Simulation summary

formula; symmetry; case; observed; method; remark; result
InLaNb2O7; I-4m2; -; -; GGA-PBEsol; doubtful: the gap is so narrow that the bands may be inverted; conduction-band effective mass 0.50 mₑ
PtSnTe4; P3m1; -; -; PBE+D3(BJ); -; formation energy per atom -0.3 eV/atom
ILiO4; I41/a; -; -; GGA-PBE; -; "elastic constant C33 6.87 GPa; elastic constant C44 10.86 GPa; Voigt-Reuss-Hill Poisson ratio ν_VRH 0.226; vL (polycrystal) 2.728 km/s; polycrystalline transverse sound velocity 1.623 km/s; Debye temperature (elastic) 217.1 K"
kyanite (Al2SiO5); P-1; -3% uniaxial strain along [001]; unstrained Al2SiO5 (P-1): volume = 9.14 Å³/atom (diffraction); rigid-ion Morse (force field); -; V/N 9 Å³ per atom
CGe4PbSi4; Cm; -; -; PET-MAD-S 1.6 (machine-learned potential); -; V/N 20 Å³ per atom
SrRuO3; Pnma; -1.2% biaxial strain in the (100) plane; unstrained SrRuO3 (Pnma): volume = 12.08 Å³/atom (diffraction); r2SCAN meta-GGA; -; V/N 12 Å³ per atom
Bi2Ge2Te5; Cm; uniaxial strain ∥ [100]: +2.25%; -; r2SCAN meta-GGA; -; largest Bi–ligand distance in the first coordination shell 3.488 Å
zinc-blende CSi; -; -; shear modulus = 192 GPa (zinc blende (3C, beta), quoted earlier experiment), Young's modulus = 450 GPa (polycrystal, CVD, average of commercial grades), Poisson's ratio = 0.21 (beta, polycrystal, 298 K, CVD), microindentation hardness = 2500 kgf/mm² (β, cubic), longitudinal speed of sound = 11.2 km/s (cubic); PET-MAD-S 1.6 (machine-learned potential); -; "isotropic shear modulus μ (Hill approximation) 172.2 GPa; isotropic Young's modulus in the Voigt–Reuss–Hill (VRH) scheme 403.2 GPa; energy relative to the P63mc phase -2.56 meV atom⁻¹; Voigt-Reuss-Hill Poisson ratio ν_VRH 0.171; Vickers hardness HV from an empirical formula 26.01 GPa; vL (polycrystal) 11.61 km/s"
GeSi2O6; C2; +2.4% uniaxial strain along [001]; -; MACE-MPA-0 (machine-learned potential); -; "E(ε) − E(0) 2.245 meV atom⁻¹; uniaxial normal stress (compression negative) 2.198 GPa"
Na4O4Sn; P-1; uniaxial strain ∥ [001]: +1%; -; GGA-PBE; -; "E(ε) − E(0) 0.273 meV atom⁻¹; uniaxial normal stress (compression negative) 0.539 GPa"
WReO6; P4/mmm; +3% uniaxial strain along [001], other dimensions held; -; DFT-LDA; -; computed band-gap energy 0.0 eV
RuW; P-6m2; -; -; vdW-DF-C09; -; Debye temperature (elastic) 388.3 K
Fe7Ru; P-6m2; P = 4 GPa; -; GGA-PBEsol; -; D(E) averaged from about 0.2 eV below to about 0.2 eV above EF 1.109 states/eV per atom
N2TaTi; P-6; -; -; PET-OMat-S (machine-learned potential); -; "isotropic shear modulus μ (Hill approximation) 152.3 GPa; isotropic Young's modulus in the Voigt–Reuss–Hill (VRH) scheme 381.5 GPa; elastic constant C11 440.1 GPa; elastic constant C12 178.1 GPa; elastic constant C13 125.9 GPa; elastic constant C33 577.6 GPa"
IrO4Ru; Cmmm; (100) plane strained biaxially by -1.5%; -; r2SCAN meta-GGA; -; "D(E) averaged from about 0.2 eV below to about 0.2 eV above EF 0.428 states/eV per atom; E(ε) − E(0) 11.10 meV atom⁻¹; mean in-plane normal stress in the tension-positive convention -11.26 GPa"
SnSe2; -; sheet, on the lattice of SnS2; -; HSE06 hybrid DFT; -; computed Eg^dir 1.742 eV
B2GaN3; P3m1; -; -; HSE06 hybrid DFT; -; computed band-gap energy 3.6 eV
Al2CoNi; P2/m; -; -; GGA-PBE; -; net spin moment 0.0 μB per atom
N2SnZn; P-6m2; -; -; PET-OMAD-S (machine-learned potential); -; formation energy per atom 0.1 eV/atom
BaCl2O2Zr; P4mm; -; -; GGA-PBEsol; -; V/N 19 Å³ per atom
Al2InN3; Cmc21; (001) plane strained biaxially by +2%, remaining dimensions unchanged; -; PBE0@PBE; -; computed band-gap energy 3.8 eV
trigonal Te; P3121; (0001) plane strained biaxially by +0.8%; unstrained Te (hexagonal, P3121): band gap = 0.32 eV (electrical conductivity); r2SCAN+D3(BJ)-ATM; -; computed band-gap energy 0.5 eV
CaMgF4; P4/mmm; -; -; PBE0@PBE; -; computed band-gap energy 9.1 eV
O2Ti-II; -; uniaxial strain ∥ [001]: -1%; unstrained O2Ti (anatase, I41/amd): electron mass = 1 m_e (smallest effective mass, slightly oxygen-deficient); GFN1-xTB (tight binding); doubtful; conduction-band effective mass 4.49 mₑ
Ba3O9SnTi2; Cmmm; P = 5 GPa; -; rev-vdW-DF2; -; computed band-gap energy 2.4 eV
CGeSSi; -; sheet; -; WC; doubtful; E_vac − E_CBM 3.3 eV
KMgSb; P4/nmm; -1.5% biaxial strain in the (001) plane; -; DFT-LDA; -; out-of-plane strain normal to (001) 1.169 %
InAl2As3; P3m1; -; -; GGA-PBEsol; -; "elastic constant C33 128.1 GPa; elastic constant C44 29.99 GPa; Voigt-Reuss-Hill Poisson ratio ν_VRH 0.278; Vickers hardness HV from an empirical formula 5.185 GPa; vL (polycrystal) 5.024 km/s; polycrystalline transverse sound velocity 2.785 km/s"
half-Heusler ErNiSb; F-43m; -1.5% biaxial strain in the (001) plane; -; r2SCAN meta-GGA; doubtful; D(E) averaged from about 0.2 eV below to about 0.2 eV above EF 2.003 states/eV per atom
Pb5Si2Sn; P3m1; P = 3 GPa; -; GGA-PBE; -; D(E) averaged from about 0.2 eV below to about 0.2 eV above EF 0.240 states/eV per atom
AlGa2N3; P3m1; -; AlGa2N3 (alloy, P63mc): band gap = 4.09 eV (film, photoluminescence peak); GGA-PBE; -; computed band-gap energy 2.4 eV
CN2NbTa2; Pm; -; -; PET-OMat-S (machine-learned potential); -; "isotropic shear modulus μ (Hill approximation) 161.3 GPa; isotropic Young's modulus in the Voigt–Reuss–Hill (VRH) scheme 407.0 GPa"